Compound & Symmetry & System & Method & Remark & Result & experiment \\
\hline
Pb4SnS5 & Immm & - & DFT-LDA & - & calculated energy band gap 0.00 eV & Pb0.8Sn0.2S (alloy, Pnma): band gap = 1.22 eV (295 K, diffuse reflectance) \\
rhombohedral KNbO3 & - & - & HSE06@PBE & - & calculated energy band gap 4.14 eV & - \\
BaHg2Si2Se7 & Pc & under biaxial strain of +2% in the (001) plane & HSE06@PBE & - & calculated energy band gap 1.90 eV & - \\
Au2S & Pn-3m & at 6 GPa & GGA-PBEsol & - & lowest zone-center optical phonon frequency (negative if imaginary) -34.64 cm-1 & - \\
W2CuAl5 & P4/mmm & under biaxial strain of +0.8% in the (110) plane & GGA-PBE & doubtful: the result may have an error that comes from the set-up or the analysis & energy relative to the unstrained structure 1.906 meV/atom & - \\
WCoNiSi6 & P3m1 & - & MACE-MPA-0 (machine-learned potential) & - & cell volume per atom 13.9 Å³ per atom & - \\
GeSi3O8 & P321 & P321 atomic arrangement with 50% mixed pairs & GGA-PBEsol & - & E_f -2.57 eV atom⁻¹ & - \\
WS3 & P6/mmm & - & revPBE & - & DOS near EF (about ±0.4 eV) 0.508 states/eV per atom & - \\
Co3Ni2Si10 & R-3m & -3% biaxial strain in the (11-20) plane & PET-OMat-S (machine-learned potential) & - & cell volume per atom 12.5 Å³ per atom & - \\
VTaO4 & I-4m2 & - & GGA-PBE & - & magnetic moment 0.32 μB/atom & - \\
Pr3GaC & Pm-3m & - & r²SCAN & - & DOS near EF (about ±0.2 eV) 3.025 states/eV per atom; spin polarisation in the vicinity of the Fermi level 80.05 %; maximum atom-resolved spin moment 2.012 μ_B & - \\
CoZn2Ta2O8 & C2/c & - & PBE+U & - & maximum atom-resolved spin moment 2.740 μ_B & - \\
ε-ZrH2 & I4/mmm & at 8 GPa & GGA-PBEsol & - & calculated energy band gap 0.00 eV & - \\
TiNbAl4 & Amm2 & - & GGA-PBE & - & cell volume per atom 16.1 Å³ per atom & - \\
Ti2NbN3 & P-3m1 & (0001)-plane biaxial strain: +2.4%, cell clamped out of plane & GGA-PBE & - & average nearest-neighbor distance 2.173 angstrom; min. N–1NN distance 2.156 angstrom; maximum first-shell N–neighbour separation r_max 2.232 angstrom & - \\
Ba3V2O7 & I4/mmm & - & PBE+U & - & unit-cell edge length a 4.072 angstrom; c-axis lattice parameter 20.93 angstrom & - \\
smithsonite (ZnCO3) & - & - & GLLB-SC & - & average electron effective mass 0.72 m0 & - \\
In2GaPSb2 & Imm2 & on the lattice of In2AlPSb2 & GGA-PBEsol & - & average nearest-neighbor distance 2.627 angstrom; mean bond length between the Ga site and its 4 nearest neighbours 2.566 angstrom & - \\
TaTe2 & R3m & - & r2SCAN+rVV10 & - & DOS near EF (about ±0.2 eV) 0.858 states/eV per atom; average electron speed at the Fermi level 2.721 10⁵ m/s & - \\
Cu3VSeS3 & R3m & under biaxial strain of +2.25% in the (0001) plane & PBE0 & - & calculated minimum vertical band gap 3.101 eV & - \\
NaGaO2 & P4/mmm & - & PBE+rVV10L & - & cell volume per atom 10.2 Å³ per atom & NaGaO2 (Pna21): volume = 13.12 Å³/atom (diffraction) \\
Y2PCl3 & P4/mmm & under uniaxial strain of +1% in the [110] direction & GGA-PBEsol & - & DOS near EF (about ±0.2 eV) 0.259 states/eV per atom; energy relative to the unstrained structure 0.677 meV/atom; stress along the uniaxial loading direction (positive for tension) 0.884 GPa & - \\
MoSeTe & - & sheet, +3% equibiaxial in-plane strain & r²SCAN & doubtful & E_vac − E_VBM 5.71 eV & - \\
AsSbSeTe2 & Cm & - & rev-vdW-DF2 & doubtful: it includes the strain energy of another functional's geometry & E_f -0.10 eV atom⁻¹ & - \\